{"compound": "cadmium metastannate (CdSnO₃)", "space_group": "Pca2₁", "method": "MACE-MPA-0 (machine-learned potential)", "bulk modulus [GPa]": 141, "measured": "CdSnO3 (phase not stated): bulk modulus 185 GPa"}
{"compound": "CoIn3", "space_group": "P42/mnm", "method": "PBEsol", "density of states within about 0.4 eV of the Fermi level [states/eV per atom]": 0.449}
{"compound": "ordered TaSi₀.₅Ge₀.₅", "space_group": "Immm", "method": "PBE", "density of states within about 0.2 eV of the Fermi level [states/eV per atom]": 0.474, "mean Fermi velocity [10⁵ m/s]": 6.661}
{"compound": "ordered PbS₀.₂₅Se₀.₂₅Te₀.₅", "space_group": "R3m", "method": "HSE06", "remark": "doubtful: the step to a band edge, which was taken from another method's bands, may not hold here", "calculated smallest direct gap [eV]": 0.799}
{"compound": "cubic germanium telluride", "space_group": "Fm-3m", "method": "SevenNet-0 (machine-learned potential)", "longitudinal speed of sound in a polycrystal [km/s]": 4.183, "transverse speed of sound in a polycrystal [km/s]": 2.422, "elastic Debye temperature [K]": 266.4, "measured": "GeTe (R3m): longitudinal speed of sound 3.3 km/s (polycrystal, resonant ultrasound spectroscopy), transverse speed of sound 1.8 km/s (polycrystal, resonant ultrasound spectroscopy); GeTe (trigonal, distorted NaCl, R3m): Debye temperature 205 K (calorimetric, 3-D Debye fit to heat capacity, 50 K to room temperature)"}
{"compound": "LaBiGa₂O₆", "space_group": "P4/mmm", "method": "RPBE", "remark": "doubtful", "mean electron mass [m_e]": 0.45}
{"compound": "MgZn₅O₆", "space_group": "P-3m1", "system": "-2% uniaxial deformation along [11-20]", "method": "PBE", "lattice constant a [Å]": 3.062, "lattice constant c [Å]": 15.04, "density [g/cm³]": 6.172, "mean distance to the nearest neighbour [Å]": 2.138, "shortest distance from O to its first shell of neighbours [Å]": 2.110, "longest distance from O to its first shell of neighbours [Å]": 2.218}
{"compound": "Ca2In2O5", "space_group": "Ima2", "system": "+1% biaxial strain in the (001) plane", "method": "PBE", "lattice constant a [Å]": 15.38, "lattice constant b [Å]": 5.992, "lattice constant c [Å]": 5.784, "density [g/cm³]": 4.857, "mean distance to the nearest neighbour [Å]": 2.154, "shortest distance from In to its first shell of neighbours [Å]": 2.059}
{"compound": "CuMnSb", "space_group": "I-4m2", "system": "+1.5% isotropic strain within the (110) plane", "method": "PBEsol", "strain normal to the (110) plane [%]": -1.815}
{"compound": "KCa₄AsO₃", "space_group": "P-6m2", "method": "PBE", "hole mass (harmonic mean over directions) [m_e]": 2.164}
{"compound": "L10 NiAu", "system": "ferromagnetic (100) sheets with alternating magnetization", "method": "PBE", "remark": "doubtful", "density of states within about 0.4 eV of the Fermi level [states/eV per atom]": 1.129}
{"compound": "LaPd₂Ge₂", "space_group": "I4/mmm", "system": "under 8 GPa", "method": "RPBE", "density of states within about 0.2 eV of the Fermi level [states/eV per atom]": 0.494}
{"compound": "In2Si2O7", "space_group": "C2/m", "system": "+2% biaxial strain in the (001) plane", "method": "PET-MAD-S 1.6 (machine-learned potential)", "volume [Å³/atom]": 12, "measured": "unstrained In2Si2O7 (C2/m): volume 11.89 Å³/atom (300 K, diffraction)"}
{"compound": "Ga4PAs2Sb", "space_group": "Pm", "system": "-1.5% biaxial strain in the (100) plane", "method": "PET-OMat-S (machine-learned potential)", "volume [Å³/atom]": 24}
{"compound": "TaSbO5", "space_group": "I4mm", "method": "PW91", "mean electron mass [m_e]": 0.94}
{"compound": "ordered BaZr₀.₅Ti₀.₅O₃", "space_group": "P4/mmm", "system": "under 12 GPa", "method": "rigid-ion Morse (force field)", "volume [Å³/atom]": 13}